Calculated properties

[DFT-r2SCAN] Co3Ni5Si4 (cobalt nickel silicide) (space group P3m1, #156) (remark: doubtful): magnetization M = 0.27 μB/atom
[PBEsol+SOC] VMo2TaSe8 (space group P3m1), -1.5% uniaxial strain along [11-20]: magnetization M = 0.08 μB/atom
[PBEsol+SOC] Cu2NiO2 (copper nickel oxide) (space group C2/c, #15), moments alternating up-down-up-down: magnetization M = 0.00 μB/atom
[B1WC] SrBiFeSnO6 (space group R3, #146) (remark: not the ground state): magnetization M = 0.50 μB/atom
[DFT-PBEsol] RbSmO2 (space group R-3m), +0.75% uniaxial strain along [0001]: magnetization M = 1.25 μB/atom
[v2-sregTM] Cd3Dy (space group I4/mmm): magnetization M = 0.00 μB/atom
[N12] β-oxygen: magnetization M = 1.00 μB/atom
[DFT-PBEsol] CoPt3 (space group Pm-3m), -1% biaxial strain in the (110) plane: magnetization M = 0.73 μB/atom; vs experiment: unstrained Co0.25Pt0.75 (Pm-3m): saturation moment per atom 0.7 μB
[DFT (LDA)] FeTeCl7 (space group P1, #1), at p = 4 GPa: magnetization M = 0.56 μB/atom
[SCAN+rVV10] MnGeO2 (space group Cmc21, #36): magnetization M = 0.00 μB/atom
[DFT-PBEsol] GdGa2Sb (gadolinium gallium antimonide) (space group P4/mmm, #123): magnetization M = 1.73 μB/atom
[WC] B2 FeCo (space group Pm-3m): magnetization M = 2.25 μB/atom; vs experiment: saturation moment per atom 2.42 μB (magnetization)
[DFT-r2SCAN] Co7CuN2 (cobalt copper nitride) (space group P4/mmm, #123): magnetization M = 1.16 μB/atom
[TPSS] cupric molybdate (space group C2/c, #15): magnetization M = 0.17 μB/atom
[DFT-PBEsol] Cr-Fe-Ni compound Cr2FeNi3 (space group P4/mmm, #123): magnetization M = 0.58 μB/atom
[WC] Au-Co compound Au7Co (space group Fm-3m, #225), lattice parameters set to Ir7Co values: magnetization M = 0.15 μB/atom